DFT results

Crystal	Symmetry	Case	Method	Remark	Result	observed
cesium indium niobium bromide (Cs4InNbBr12)	R-3m, no. 166	+1.6% strain applied along the [11-20] axis	GGA-PBEsol	doubtful	electron effective mass 2.59 m_e	-
calcium zinc oxide (CaZn3O4)	Pmm2, no. 25	-	mBJ	-	electron effective mass 0.41 m_e	-
CaBi3	Pm-3m	-	GGA-PBEsol	doubtful	density of states within about 0.2 eV of the Fermi level 0.450 states/eV per atom; mean Fermi velocity 9.776 10⁵ m/s	-
LuNi2B2C	I4/mmm	-	GGA-PBE	-	volume 10.6 Å³/atom	-
magnesium tin oxide (MgSnO3)	I4/mcm, no. 140	-	GGA-PBE	-	formation energy -1.67 eV/atom	-
yttrium niobium selenide (YNbSe4)	P-6m2, no. 187	fixed ScNbSe4 cell	PBE+D3(BJ)	-	mean distance to the nearest neighbour 2.697 Å; mean distance from the Y site to its 6 nearest neighbours 2.794 Å	-
ordered Hf1.5Zr1.5O	C2, no. 5	-	SevenNet-l3i5 (machine-learned potential)	-	bulk modulus 136 GPa	-
bismuth ruthenium oxide (BiRuO3)	R3m, no. 160	-	GGA-PBE	-	volume 13.4 Å³/atom	-
zinc indium aluminum oxide (Zn3InAlO6)	R3m, no. 160	-1% strain applied along the [0001] axis	PET-MAD-S 1.6 (machine-learned potential)	without LO-TO splitting	highest zone-center phonon 730 cm-1	-
calcium lead fluoride (CaPbF4)	P4/nmm, no. 129	-	LAK	-	hole mass (harmonic mean over directions) 2.370 m_e	-
O2-LiCoO2	P63mc	-1.5% biaxial strain in the (0001) plane	GGA-PBEsol	-	lowest optical phonon at the zone centre (negative if imaginary) 72.50 cm⁻¹	-
tetragonal TiPbO3	-	-0.75% strain applied along the [110] axis	GGA-PBE	-	lattice constant a 3.827 Å; lattice constant c 4.799 Å; density 7.161 g/cm³; mean distance to the nearest neighbour 1.992 Å; shortest distance from Ti to its first shell of neighbours 1.748 Å; longest distance from Ti to its first shell of neighbours 1.748 Å	unstrained TiPbO3 (P4mm): density 7.72 g/cm³ (ceramic); unstrained TiPbO3 (tetragonal perovskite, P4mm): a = 3.904, c = 4.152 Å (300 K)
ordered Rb0.6Na0.4Br	I4/mmm, no. 139	-	PET-MAD-S 1.6 (machine-learned potential)	-	volume 35.9 Å³/atom	-
K2S2O4ClF	Pm, no. 6	-3% strain applied along the [100] axis	SevenNet-l3i5 (machine-learned potential)	-	volume 21.3 Å³/atom	-
monoclinic CoSb2	P2_1/c, no. 14	(001) in-plane biaxial strain of +3%	GGA-PBEsol	-	longest distance from Co to its first shell of neighbours 2.625 Å; strain normal to the (001) plane -1.783 %	-
Si	Ia-3	-	SCC-DFTB (tight binding)	-	volume 18.5 Å³/atom	volume 18.26 Å³/atom (diffraction)